First-principles data

[r²SCAN] lithium molybdenum oxide (Li4MoO5) in P-1: energy release (−ΔE) on reactive uptake of O2 = 0.00 eV per molecule, energy release (−ΔE) on reactive uptake of CO2 = 1.66 eV per molecule, first-step O2 uptake by mass = 0.0 %, first-step CO2 uptake by mass = 21.6 %
[r²SCAN] strontium rhenium oxide (Sr2ReO5) in C2/m: volume = 13 Å³ per atom
[vdW-DF-cx] lead zinc titanium oxide (Pb2ZnTiO5) in P4mm: magnetic moment = 0.0 Bohr magnetons per atom
[r²SCAN] bismuth vanadium oxide (Bi2VO5) in Cmc21 (remark: the magnetic order is undecided): maximum magnetic moment on an individual atom = 0.74 Bohr magnetons, saturation magnetic polarisation Js = 0.10 T, energy by which FM order is favored over the best competing order = 0.0 meV per magnetic atom
[r²SCAN] C14 TiMn2, non-spin-polarized: K0 = 238 GPa
[r²SCAN+rVV10] cesium mercury chloride (Cs2HgCl4) in Ama2: volume = 37 Å³ per atom [observed: Cs2HgCl4 (Pnma): volume = 35.38 Å³/atom (diffraction)]
[HSE] lithium barium iron selenide (LiBaFeSe3) in C2/m: magnetic moment = 0.0 Bohr magnetons per atom
[GGA-PBE] calcium yttrium hydride (CaY3H6) in R-3m, non-spin-polarized: enthalpy of formation = -0.6 eV/atom
[r²SCAN+rVV10] potassium platinum carbide (K2PtC2) in P-3m1: density = 4.26 g cm⁻³, energy above the lowest-energy combination of other phases = -47 meV atom⁻¹, cohesion energy = 4.82 eV/atom
[GGA-PBEsol] cobalt zinc hydride (Co3ZnH) in R3m: enthalpy of formation = 0.0 eV/atom
[r²SCAN] rhodium platinum boride (Rh2Pt5B) in P-6m2: calculated energy gap = 0.0 eV
[GGA-PBE] Re3Se4Cl in P-1: density = 7.51 g cm⁻³, energy above the lowest-energy combination of other phases = -50 meV atom⁻¹, cohesion energy = 4.93 eV/atom